First-principles data

* MgMnV4O6 in P3m1, trigonal: r²SCAN+U formation energy from the elements -2.2 eV per atom
* PtSiSb in Pbca: r2SCAN cell volume per atom 20 Å³/atom [expt.: volume = 18.99 Å³/atom (diffraction)]
* Ra2GaTaO6 in Fm-3m, cubic: r2SCAN calculated bandgap energy 4.5 eV
* PuNi3-type YIr3: r2SCAN magnetic moment per atom 0.0 μ_B/atom
* antiperovskite Sc3AlC: PBE calculated density 3.15 g/cm3, E_hull (compound itself excluded from the hull) -140 meV per atom, crystal binding energy relative to isolated atoms 5.33 eV per atom, Fermi-level density of states 0.12 per eV per atom
* CsLi2NbS4 in I-42m: HSE06 calculated direct band gap 3.06 eV
* Ta2Rh5Sn in P4/mmm, tetragonal: PBE calculated density 13.22 g/cm3, E_hull (compound itself excluded from the hull) 134 meV per atom, crystal binding energy relative to isolated atoms 6.43 eV per atom, Fermi-level density of states 0.86 per eV per atom
* CuAsO4 in C2/c, monoclinic: r2SCAN magnetic moment per atom 0.0 μ_B/atom
* Tl2Ti2F9 in P1: r²SCAN+U magnetic moment per atom 0.1 μ_B/atom
* Eu2SiO4 in P21/m, monoclinic: PBE calculated bandgap energy 0.0 eV [expt.: Eu2SiO4 (P21/c): band gap = 2.5 eV (295 K, optical absorption edge)]
* LiOsO3 in P63, hexagonal: r2SCAN calculated density 7.85 g/cm3, E_hull (compound itself excluded from the hull) 47 meV per atom, crystal binding energy relative to isolated atoms 5.11 eV per atom
* tetragonal trirutile CrTa2O6: r2SCAN calculated density 8.42 g/cm3, E_hull (compound itself excluded from the hull) 17 meV per atom, crystal binding energy relative to isolated atoms 6.89 eV per atom, Fermi-level density of states 0.12 per eV per atom
* Cs3Cd2As2F13 in C2/m, monoclinic: r2SCAN formation energy from the elements -2.6 eV per atom
* LuHf2TaO8 in P1, triclinic: r2SCAN formation energy from the elements -3.6 eV per atom
* LiSnF3 in Cmc21, orthorhombic: HSE06+D3 cell volume per atom 13 Å³/atom
* LaRhO3 in Pnma, gap: HSE06, wavelength: 589, thickness: 500: r²SCAN with independent particles and HSE06's gap difference in optical absorption threshold between polarizations 0.09 eV, α at λ = 589 nm 0.00 per μm, theoretical maximum solar cell efficiency for a film 500 nm thick 14.8 %, ε∞ (IPA) 7.44
* K2Mn3F12 in C222, orthorhombic: r²SCAN+U largest atomic magnetic moment 3.36 μB, magnetic polarization J 0.51 T, energy change from FM to the most stable non-FM ordering 8 meV per magnetic atom
* Fe2P-type CoNiP: PBE cell volume per atom 11 Å³/atom
* ordered Ba0.5Sr0.5CO3 in P21/m, monoclinic: r2SCAN formation energy from the elements -2.4 eV per atom
* Zr4Al3 in P6/mmm: r2SCAN calculated density 5.36 g/cm3, E_hull (compound itself excluded from the hull) -48 meV per atom, crystal binding energy relative to isolated atoms 5.30 eV per atom, Fermi-level density of states 0.47 per eV per atom [expt.: density = 5.3 g/cm³ (theoretical density)]
* BaGa2Ge2O8 in P21/c: r²SCAN+rVV10 G-modulus 23 GPa, elastic modulus 59 GPa
* K2NiF4-type Rb2MgF4: r²SCAN+rVV10 calculated density 4.06 g/cm3, E_hull (compound itself excluded from the hull) -8 meV per atom, crystal binding energy relative to isolated atoms 4.42 eV per atom
* Gd2Rh4CdPb in P4/mmm, tetragonal: r2SCAN bulk modulus B 133 GPa
* NaMgF3 in Cmcm: HSE06 cell volume per atom 11 Å³/atom [expt.: NaMgF3 (Pnma): volume = 11.28 Å³/atom (diffraction)]